Calculated properties

| formula | space group | case | theory | calculated smallest direct gap [eV] | lab value |
|---|---|---|---|---|---|
| Al1 Ga3 O6 | Cm, monoclinic | under 2 GPa | HSE06@PBE | 4.398 | Al0.5Ga1.5O3 (alloy, monoclinic beta, C2/m): band gap 5.15 eV (film, XPS energy loss onset) |